DFT results

In4Se3S in Imm2 | HISS | theoretical largest energy gap near the Fermi level: 1.591 eV | theoretical ε(lowest unoccupied) − ε(highest occupied): 1.591 eV
PbTiO₄ in I4₁md, no. 109, neutral O monovacancy (VO) (next to 1 Pb and 2 Ti), 24-atom cell | PBEsol | theoretical largest energy gap near the Fermi level: 0.879 eV | theoretical ε(lowest unoccupied) − ε(highest occupied): 0.879 eV
Zn₃S₂Se in Cmc2₁, no. 36, Zn-site In (InZn) (site 3 of 3), 8.33% In | HSE06 | theoretical largest energy gap near the Fermi level: 2.231 eV | theoretical ε(lowest unoccupied) − ε(highest occupied): 0.000 eV
Ba₄As₂ClI in P2/m, no. 10, Cl-site S (SCl), 1 in 4 | r2SCAN+rVV10 | theoretical largest energy gap near the Fermi level: 0.997 eV | theoretical ε(lowest unoccupied) − ε(highest occupied): 0.165 eV
MnSr₂S₂F₂ in P4̄m2, no. 115 | r2SCANh | theoretical largest energy gap near the Fermi level: 3.740 eV | theoretical ε(lowest unoccupied) − ε(highest occupied): 3.740 eV | maximum spin magnetic moment on a single atom: 4.356 μB
BeZn3Te4 in P-43m, Se substituting for Te, 1 in 16 | r2SCAN0 | theoretical largest energy gap near the Fermi level: 3.546 eV | theoretical ε(lowest unoccupied) − ε(highest occupied): 3.546 eV
SrGa4O7 in Pmn21, neutral O vacancy (site 4 of 4), 48-atom cell | PBEsol0 | theoretical largest energy gap near the Fermi level: 4.282 eV | theoretical ε(lowest unoccupied) − ε(highest occupied): 4.282 eV
cotunnite HfO2 in Pnma | DSH | theoretical largest energy gap near the Fermi level: 5.563 eV | theoretical ε(lowest unoccupied) − ε(highest occupied): 5.563 eV [measured: HfO2 (phase not stated): band gap 5.8 eV (approximate)]
ordered In₀.₇₅Ga₀.₂₅S in Pm, no. 6 | PBEsol (remark: doubtful: it relaxed to a cell whose proportions differ from the given one's by over 8%) | theoretical largest energy gap near the Fermi level: 1.069 eV | theoretical ε(lowest unoccupied) − ε(highest occupied): 1.069 eV
CdFr₂Te₂ in Ibam, no. 72, Te-site Sb (SbTe), 1 in 12 | DD-r2SCANH | theoretical largest energy gap near the Fermi level: 1.767 eV | theoretical ε(lowest unoccupied) − ε(highest occupied): 1.767 eV | M_tot per cell: 1 μB | maximum spin magnetic moment on a single atom: 0.444 μB
CsCaN3O6 in R3, neutral Xe interstitial, 44-atom cell | AM05 | theoretical largest energy gap near the Fermi level: 2.182 eV | theoretical ε(lowest unoccupied) − ε(highest occupied): 2.182 eV
Ag₃SiF₇ in Cm, no. 8, Ag-site Au (AuAg) (3-fold site), 1 in 9 | HSE06 | theoretical largest energy gap near the Fermi level: 2.775 eV | theoretical ε(lowest unoccupied) − ε(highest occupied): 2.775 eV
chalcopyrite copper aluminum disulfide, Al-site Te (TeAl), 1 in 8 | RS-DDH (remark: doubtful: a missing or small moment may come from starting with too little spin, or none) | theoretical largest energy gap near the Fermi level: 0.683 eV | theoretical ε(lowest unoccupied) − ε(highest occupied): 0.000 eV | M_tot per cell: 0.000 μB | maximum spin magnetic moment on a single atom: 0.000 μB [measured: undoped CuAlS2 (I-42d): band gap 3.35 eV]
fergusonite LaNbO4 in C2/c, Y substituting for La, 1 in 4 | HSE06 | theoretical largest energy gap near the Fermi level: 5.265 eV | theoretical ε(lowest unoccupied) − ε(highest occupied): 5.265 eV [measured: undoped LaNbO4 (monoclinic fergusonite, C2/c): band gap 4.35 eV (powder, UV-vis diffuse reflectance)]
InNa₃Cl₆ in R3, no. 146 | HSE06 | theoretical largest energy gap near the Fermi level: 5.128 eV | theoretical ε(lowest unoccupied) − ε(highest occupied): 5.128 eV
Ag₂BaGeSe₄ in I222, no. 23 | HSE06 | theoretical largest energy gap near the Fermi level: 1.048 eV | theoretical ε(lowest unoccupied) − ε(highest occupied): 1.048 eV [measured: band gap 1.57 eV (298 K, diffuse reflectance)]
stannite-type HgCu₂SiTe₄ | HSE06 | theoretical largest energy gap near the Fermi level: 0.865 eV | theoretical ε(lowest unoccupied) − ε(highest occupied): 0.865 eV
CuBC₄N₄ (copper(I) tetracyanoborate) in P4̄3m, no. 215, Cu-site Ni (NiCu), 1 in 4 | PBEsol | theoretical largest energy gap near the Fermi level: 2.593 eV | theoretical ε(lowest unoccupied) − ε(highest occupied): 0.000 eV
Al₃LuC₃ in P6₃/mmc, no. 194, Al-site Zn (ZnAl) (4-fold site), 16.7% Zn | r2SCAN+SOC | theoretical largest energy gap near the Fermi level: 0.269 eV | theoretical ε(lowest unoccupied) − ε(highest occupied): 0.000 eV
CsLaTe2 in P63/mmc, Bi substituting for Te, 25% Bi | TASK | theoretical largest energy gap near the Fermi level: 1.363 eV | theoretical ε(lowest unoccupied) − ε(highest occupied): 0.000 eV
Cu₂SrO₂ in Fddd, no. 70, Cu-site Ga (GaCu), 1 in 12 | HSE06 | theoretical largest energy gap near the Fermi level: 1.997 eV | theoretical ε(lowest unoccupied) − ε(highest occupied): 1.997 eV [measured: undoped Cu2SrO2 (tetragonal, I41/amd): optical gap 3.3 eV (direct, approximate)]
RaS₂ in C2/c, no. 15, S-site Se (SeS), 1 in 16 | HSE06 | theoretical largest energy gap near the Fermi level: 2.641 eV | theoretical ε(lowest unoccupied) − ε(highest occupied): 2.641 eV
Zn₃Se₂Te in C222, no. 21 | M06 | theoretical largest energy gap near the Fermi level: 2.495 eV | theoretical ε(lowest unoccupied) − ε(highest occupied): 2.495 eV
NaAuO₂ (sodium aurate) in Cmcm, no. 63 | GW (G₀W₀@r2SCAN) | theoretical largest energy gap near the Fermi level: 3.121 eV | theoretical ε(lowest unoccupied) − ε(highest occupied): 3.121 eV